When Ag substituting for Cd in H2CdO2 (space group P-3m1) (16.7% Ag) is calculated with HSE06@PBE (remark: doubtful), the calculated largest energy gap near the Fermi level is 2.011 eV. In experiments on H2CdO2 (P-3m1), the band gap is 4.45 eV (nanostructure, 40 nm, optical absorption).
When ordered W$_{0.5}$Mo$_{0.5}$O$_3$ (space group P4mm, #99) is calculated with DFT (r2SCAN), the a-axis length is 5.295 Å and the c-axis lattice parameter is 4.014 Å.
We ran HSEsol on the (010) surface plane of ordered Al$_{0.25}$Ga$_{0.75}$N (space group Cm, #8) (4.7 Å thick) and found that its EA is 3.66 eV.
When the (100) surface plane of FeB-type hafnium monosilicide (space group Pnma, #62) (17.1 Å thick) is calculated with DFT (PBEsol), the N(E) within ~0.2 eV of E$_F$ is 0.480 states/eV per atom.
When the (001) surface plane of Ta$_3$Ge$_2$Si$_4$ (space group C222, #21) (6.6 Å thick) is calculated with DFT (PBEsol), the surface energy per unit area is 2.62 J/m2.
We ran DFT (r2SCAN) on Al4P3Sb (space group Cm) and found that its average volume per atom is 22.5 Å3/atom.
We ran SCAN on ordered Cs$_{0.5}$K$_{0.5}$B$_3$H$_3$ (space group F$\bar{4}$3m, #216) and found that its formation enthalpy is -0.35 eV/atom.
When cobalt tetraboride (space group Pnnm, #58) is calculated with DFT (PBEsol), the formation enthalpy is -0.10 eV/atom.
When the (0001) surface plane of α-quartz beryllium difluoride (space group P3$_1$21, #152) (8.8 Å thick) is calculated with DFT (r2SCAN), the calculated lowest direct band-gap energy E$_{dir}$ is 8.028 eV.
We ran DFT (PBE) on the (010) surface of IrCo2Al (space group Immm) (6.1 Å film) and found that its N(E) within ~0.2 eV of E$_F$ is 0.977 states/eV per atom, its spin polarization ratio near the Fermi energy is -49.67 % and its maximum spin magnetic moment on a single atom is 1.792 μ_B.
We ran DFT (r2SCAN) on Ti$_4$Fe$_3$Co (space group Im$\bar{3}$m, #229) (remark: doubtful: it includes the strain energy of another functional's geometry) and found that its ΔE$_{mix}$ vs. Pm$\bar{3}$m TiFe and Pm$\bar{3}$m TiCo is 4.579 meV atom⁻¹.
When Mg$_3$AsSb (space group Pmm2, #25) is calculated with PET-OMat-S (machine-learned potential), the formation enthalpy is -0.44 eV/atom.
When TiBr4 (space group P2/c) is calculated with vdW-DF-cx, the formation enthalpy is -1.61 eV/atom. In experiments on TiBr4 (Pa-3), the formation enthalpy is -619.6 kJ/mol, or -1.284 eV/atom (298 K).
When the point defect V$_\text{O}^{0}$ in yttrium oxytelluride (space group I4/mmm, #139) (supercell size: 25 atoms, reference: pure elements) is calculated with DFT (PBEsol), the formation energy is 6.44 eV.
When the (110) surface plane of B1 baria (9.9 Å thick) is calculated with HSE06@PBE, the calculated energy gap is 2.65 eV. Experiment gives bulk BaO (Fm-3m) a band gap of 4.2 eV (single crystal).
When the (10-11) surface of corundum-type Ti2O3 (space group R-3c) (8.3 Å film) is calculated with DFT (PBE), the surface energy per unit area is 1.61 J/m2.
When the (100) surface of Al3N2As (space group Imm2) (4.9 Å film) is calculated with MACE-MPA-0 (machine-learned potential), the surface energy per unit area is 1.24 J/m2.
When rutile-type cobaltous fluoride is calculated with DFT (PBEsol), the maximum spin magnetic moment on a single atom is 2.559 μ_B. Measurements on it find an ordered moment of 2.57 μB (rutile, powder, for Co, neutron diffraction).
We ran revPBE on the point defect V$_\text{Mg}^{0}$ in rutile magnesium difluoride (space group P4$_2$/mnm, #136) (biaxially strained by +1.5% in the (001) plane, cell of 24 atoms) and found that its net spin magnetisation per cell is 1.999 μ_B and its maximum spin magnetic moment on a single atom is 0.295 μ_B.
We ran SevenNet-l3i5 (machine-learned potential) on a neutral Cu vacancy in Cu (space group Fm-3m) (27-atom cell, from the pure elements) and found that its formation energy is 1.02 eV. In experiments on Cu (fcc, Fm-3m), the vacancy formation energy is 1.3 eV (labelled unrelaxed).
We ran HSE06+D3(BJ) on ordered In$_{0.5}$Ga$_{0.5}$S (space group P6$_3$mc, #186) and found that its calculated energy gap is 2.01 eV.
We ran DFT (LDA) on the (001) surface plane of Ti$_2$NbN$_3$ (space group I4/mmm, #139) (12.8 Å thick) and found that its N(E) within ~0.2 eV of E$_F$ is 0.476 states/eV per atom.
When the (010) surface plane of Zr$_3$RuW$_2$Si$_3$ (space group Amm2, #38) (12.2 Å thick) is calculated with PET-OMat-S (machine-learned potential), the surface energy per unit area is 2.49 J/m2.
When ordered NiGe$_{0.5}$Si$_{0.5}$ (space group Pmc2$_1$, #26) is calculated with DFT (r2SCAN), the formation enthalpy is -0.35 eV/atom.